DFT results

We ran phonons at Γ and the response to a field (r2SCAN) on cubic K<sub>3</sub>HTe (space group #221) (temperature: 900, bands: hse06, carriers: holes, doping: 19) and found that its static dielectric constant ε<sub>s</sub> (AMSET input) is 9.3 and its effective POP energy is 21 meV.

We ran r2SCAN+U on CuCa2TeO6 (space group P-1, No. 2) and found that its bulk modulus B is 126 GPa.

We ran r²SCAN on cubic AgIn<sub>5</sub>S<sub>8</sub> (space group #216) and found that its ρ is 4.84 g/cc, its signed distance to the hull of all other phases (positive above) is -13 meV/atom and its energy of cohesion is 3.47 eV/atom. Experimentally, AgIn5S8 (spinel, Fd-3m) has a density of 4.85 g/cm³ (experimental, not X-ray).

We ran HSE on tetragonal NaReO<sub>4</sub> (space group #88) and found that its calculated VBM–CBM gap is 5.05 eV.

When Zn(OH)2·H2O (space group P1) is calculated with DD-r2SCANH with spin-orbit coupling, the offset of the lowest direct gap above the band gap computed with DD-r²SCANH is 0.01 eV.

We ran PBEsol, with HSE06's band energies on hexagonal ZrI<sub>2</sub> (space group #194) (carriers: holes) and found that its hole mobility along the highest-mobility axis (full matrix elements) is 3800 cm² V⁻¹ s⁻¹, its in-plane hole mobility (basal plane) is 3800 cm² V⁻¹ s⁻¹, its μ<sub>h</sub> along c (tetragonal, trigonal or hexagonal) is 1900 cm² V⁻¹ s⁻¹, its hole mobility weighted by the density-of-states effective mass to the power 3/2 is 2000 cm² V⁻¹ s⁻¹, its momentum scattering time of holes is 850 fs and its abs(S) at n<sub>h</sub> = 10¹⁸ cm⁻³ (same model) is 370 uV/K.

We ran HSE on tetragonal KMgBi (space group #129) and found that its calculated VBM–CBM gap is 1.05 eV. As measured, it has a band gap of 0.02 eV (single crystal, 5.2 K, scanning tunnelling spectroscopy).

When CoZnIn2 (space group P42/mnm) is calculated with HSE, the calculated minimum direct band gap is 0.51 eV.

When rhombohedral TmZrPtAgSn<sub>2</sub> (space group #160) is calculated with r2SCAN+rVV10 (remark: 4f levels left out), the calculated VBM–CBM gap is 0.38 eV.

When tetragonal Ti<sub>3</sub>NbC<sub>4</sub> (space group #139) is calculated with r²SCAN, the 300 K resistivity of 8-nm-wide square nanowires calculated with the r²SCAN functional is 23.2 uOhm cm.

When trigonal PmAl<sub>2</sub>Ge<sub>2</sub> (space group #164) is calculated with GGA-PBEsol (remark: 4f moments left out), the net magnetization is 0.00 μ_B/atom.

We ran r2SCAN+D4 on the (11-20) surface of Ti3Se4 (space group P63/m) and found that its workfunction is 4.62 eV.